Computed values

According to HSE06 hybrid DFT, CsCl-type TiRu (-4.5% uniaxial strain along [111]) has a volume per atom of 14.0 Å³/atom. Experimentally, unstrained TiRu (Pm-3m) has a volume of 14.42 Å³/atom (diffraction).

According to r2SCAN meta-GGA, Ti4CN3 in I4/mmm has a volume per atom of 9.6 Å³/atom.

According to DD-RSH-CAM, Be2Mg2STe3 in P-4m2 has a calculated energy gap of 3.09 eV.

According to SevenNet-0 (machine-learned potential), Ni1 P4 Pt3 Ru4 in P-43m has a K_0 of 248 GPa.